First-principles data

Q: What does MS-B86bl give for Mg4MnPd5 [P4/mmm] (remark: not the ground state)?
A: The calculated band gap is 0.0 eV.

Experimentally, unstrained InF3 (R-3c) has a band gap of 8.2 eV.
Q: What does DFT-LDA give for InF3 [R-3c] (+0.75% biaxial strain in the (0001) plane)?
A: The calculated band gap is 4.0 eV.

Q: What does hybrid DFT (HSE06) give for ordered CsCaAs0.25P0.25Sb0.5 [No. 39] (at a pressure of 3 GPa)?
A: The calculated band gap is 2.4 eV.

Task: estimate the HISS result for CoRu8 [No. 139].
Answer: calculated band gap 0.0 eV

Experiment gives unstrained Cu2ZnGeSe4 (I-4) a band gap of 1.38 eV (powder, diffuse reflectance).
Task: estimate the BEEF-vdW result for Cu2ZnGeSe4 [Pmn21] (on the lattice of Cu2ZnSiSe4) (remark: doubtful: the gap is so narrow that the bands may be crossed or inverted).
Answer: calculated band gap 0.1 eV

Task: estimate the GW (G₀W₀@r2SCAN) result for Na2H4InO4I [No. 129].
Answer: calculated band gap 5.7 eV

Task: estimate the DFT-LDA result for O2IF [No. 9].
Answer: calculated band gap 3.1 eV

Q: What does BEEF-vdW give for NaHTe [No. 11]?
A: The calculated band gap is 2.3 eV.

Q: What does hybrid DFT (HSE06) give for rocksaline MgWN2?
A: The calculated band gap is 1.6 eV.

Q: What does HSEsol give for ZnTaNi2 [No. 123]?
A: The calculated band gap is 0.0 eV.

Q: What does DFT (PBEsol) give for NbAl2Co [No. 139] (ferromagnetic (001) planes stacked antiferromagnetically)?
A: The calculated band gap is 0.0 eV.

Q: What does optPBE-vdW give for Hf4Nb4Mo [No. 139] (uniaxial strain ∥ [100]: +2.4%, transverse dimensions constant)?
A: The calculated band gap is 0.0 eV.

Q: What does DFT (r2SCAN) give for Mn3Se4 [No. 176] (ferromagnetically ordered)?
A: The calculated band gap is 0.0 eV.

Q: What does evGW@r2SCAN give for KTlCl4 [No. 88] (+4.5% (100) biaxial strain, out-of-plane dimension fixed)?
A: The calculated band gap is 6.2 eV.

Q: What does TPSSh give for ordered Ga0.75Al0.25Se0.75S0.25 [No. 156]?
A: The calculated band gap is 1.7 eV.

Q: What does GAM give for Mg2NiGaO6 [No. 146] (+1% biaxial strain parallel to (0001))?
A: The calculated band gap is 0.0 eV.

Task: estimate the DFT (PBEsol) result for TiFeO3 [R-3m] (on the lattice of TiRuO3) (remark: doubtful).
Answer: calculated band gap 0.0 eV

Q: What does DFT-LDA give for LaAuZnBi2 [No. 156]?
A: The calculated band gap is 0.0 eV.

Q: What does hybrid DFT (HSE06) give for pyrite-type SiN2 (-2.4% biaxial strain parallel to (001))?
A: The calculated band gap is 7.1 eV.

Q: What does MS1 give for Zr3In [No. 194] (cell parameters taken from Ti3In)?
A: The calculated band gap is 0.0 eV.

Task: estimate the PBEsol+DMFT result for Bi3RuSc2O9 [No. 164] (cell parameters taken from Bi3RuFe2O9).
Answer: calculated band gap 0.0 eV

Task: estimate the DFT-LDA result for CBrN [P4/nmm].
Answer: calculated band gap 4.9 eV

Q: What does hybrid DFT (HSE06) give for BeCdHgSe3 [No. 156] (+0.5% biaxial strain parallel to (0001))?
A: The calculated band gap is 1.2 eV.

Q: What does r2SCANh give for C4H6N6O3 [C2/c]?
A: The calculated band gap is 3.2 eV.